* TiMoSi2 (P2_1/m), (110) facet, 9.2 Å thick film: vdW-DF-cx calculated band gap 0.00 eV
* ordered Hf0.5Ti0.5Si2 (P2/c), (001) facet, 9.1 Å thick film: DFT (PBE) mean density of states in a window of roughly ±0.2 eV centred on EF 0.487 states/eV per atom
* TiGeS2Se2, sheet: DFT-LDA (remark: doubtful: it includes the strain energy of another functional's geometry) mixing enthalpy ΔH_mix with respect to TiSSe and GeSSe in the same 2D structure 28.36 meV per atom
* TaWMo2Se8 (Pmm2), neutral W-on-Mo antisite (site 1 of 2), 24-atom cell: PBE+D3(BJ) (remark: doubtful) mean density of states in a window of roughly ±0.4 eV centred on EF 0.266 states/eV per atom
* L12 Ni3Fe, (111) facet, 6.0 Å thick film: DFT (PBEsol) total magnetic moment per atom 1.26 Bohr magnetons per atom
* HfZrTi2Si8 (Cm), neutral Hf interstitial, 24-atom cell, from the pure elements: DFT (r2SCAN) (remark: doubtful: a label or description may not fit the structure that was computed) ΔEf 4.20 eV
* demicheleite-(Cl) (BiSCl) (Pnma), neutral S vacancy, 24-atom cell, from the pure elements: DFT-LDA ΔEf 1.61 eV
* WMoS2Se2 (P3m1), P_Se (site 1 of 4), on 1 of 16 sublattice sites: GFN1-xTB (tight binding) calculated maximum gap around the Fermi energy 1.078 eV, calculated energy gap between occupied and unoccupied states 0.000 eV; vs observed: WMoS2Se2 (alloy, P63/mmc): optical gap = 1.74 eV (nanostructure, UV-Vis absorbance)